Calculated properties

NbSeO₅ (space group P1), neutral oxygen vacancy (VO) (site 5 of 10), 28-atom cell; DFT-r2SCAN; theoretical largest energy gap near the Fermi level: 3.229 eV; theoretical energy gap between occupied and unoccupied states: 3.229 eV
InAl₃P₂Sb₂ (space group P3m1); DD-RSH-CAM; theoretical largest energy gap near the Fermi level: 0.966 eV; theoretical energy gap between occupied and unoccupied states: 0.966 eV
Y₂ScIn₃Se₆ (space group C2/m); DFT-HSE06; theoretical largest energy gap near the Fermi level: 1.010 eV; theoretical energy gap between occupied and unoccupied states: 1.010 eV
Cd₄SnGeO₈ (space group F-43m), neutral tin antisite on the germanium site (SnGe), 56-atom cell; DFT-HSE06; theoretical largest energy gap near the Fermi level: 2.024 eV; theoretical energy gap between occupied and unoccupied states: 2.024 eV
alpha-V2O5 (space group Pmmn), As substituting for V, 6.25% As; DD-RSH-CAM; theoretical largest energy gap near the Fermi level: 4.314 eV; theoretical energy gap between occupied and unoccupied states: 4.314 eV; vs expt.: undoped V2O5 (orthorhombic alpha-V2O5, Pmmn): optical gap = 2.47 eV (powder, UV-Vis absorption)
K₃InCl₆ (space group R-3); DD-RSH-CAM; theoretical largest energy gap near the Fermi level: 7.780 eV; theoretical energy gap between occupied and unoccupied states: 7.780 eV
Al₂BP₃ (space group Cm); DD-r2SCANH; theoretical largest energy gap near the Fermi level: 1.893 eV; theoretical energy gap between occupied and unoccupied states: 1.893 eV
LiP (space group P2₁/c), sodium incorporated on the lithium sublattice (NaLi) (9-fold site), 1 in 32; DFT-HSE06; theoretical largest energy gap near the Fermi level: 1.489 eV; theoretical energy gap between occupied and unoccupied states: 1.489 eV